First-principles data

- IrNi$_6$Cu [#123]: r²SCAN cell length a 3.565 Å, cell length c 7.038 Å, crystal density 11.29 g/cc, mean nearest-neighbour (NN) spacing 2.490 Å
- Ta$_8$Ru$_3$Zn [#123], at 12 GPa: r²SCAN cell length a 3.167 Å, cell length c 18.82 Å, crystal density 15.98 g/cc, mean nearest-neighbour (NN) spacing 2.710 Å, shortest Ta–neighbor distance in the first coordination shell 2.673 Å, maximum first-shell Ta–neighbour separation r$_{max}$ 3.210 Å
- Mg$_3$WN$_4$ [#12], -0.5% isotropic strain within the (001) plane: HSE06 cell length a 8.870 Å, cell length b 7.087 Å, cell length c 6.105 Å, crystal density 5.414 g/cc, mean nearest-neighbour (NN) spacing 1.956 Å, shortest W–neighbor distance in the first coordination shell 1.870 Å
- L12 CoPt$_3$: PBEsol cell length a 3.828 Å, crystal density 19.07 g/cc, mean nearest-neighbour (NN) spacing 2.707 Å, shortest Co–neighbor distance in the first coordination shell 2.707 Å, maximum first-shell Co–neighbour separation r$_{max}$ 2.707 Å; vs lab value: a = 3.831 Å (Cu3Au (L1_2) type, ordered at 700 C)
- Ag$_5$SbS$_4$ [#12], +1% strain applied along the [100] axis: r²SCAN cell length a 16.21 Å, cell length b 3.901 Å, cell length c 6.562 Å, crystal density 6.502 g/cc, mean nearest-neighbour (NN) spacing 2.576 Å, shortest S–neighbor distance in the first coordination shell 2.497 Å; vs lab value: unstrained Ag5SbS4 (stephanite, Cmc21): density = 6.2 g/cm³
- Sb2Si3S9 [P63/m], +2% biaxial strain in the (0001) plane: r2SCAN+D3(BJ) cell length a 8.578 Å, cell length c 11.47 Å, crystal density 2.800 g/cc, mean nearest-neighbour (NN) spacing 2.171 Å, shortest Sb–neighbor distance in the first coordination shell 2.485 Å, maximum first-shell Sb–neighbour separation r$_{max}$ 2.485 Å
- C$_{10}$H$_{16}$N$_2$O$_2$ [#2], at 1 GPa: r2SCAN+D3(BJ) cell length a 5.316 Å, cell length b 6.656 Å, cell length c 6.917 Å, crystal density 1.453 g/cc, mean nearest-neighbour (NN) spacing 1.088 Å, shortest C–neighbor distance in the first coordination shell 1.081 Å; vs lab value: C10H16N2O2 (P-1): a = 5.706, b = 6.76, c = 7.077 Å (single crystal, 150 K, single-crystal X-ray diffraction, on the paper's own axes)
- In$_5$GaP$_4$Sb$_2$ [#8], +0.8% isotropic strain within the (001) plane: r²SCAN cell length a 16.03 Å, cell length b 4.289 Å, cell length c 10.12 Å, crystal density 5.022 g/cc, mean nearest-neighbour (NN) spacing 2.552 Å, shortest Ga–neighbor distance in the first coordination shell 2.367 Å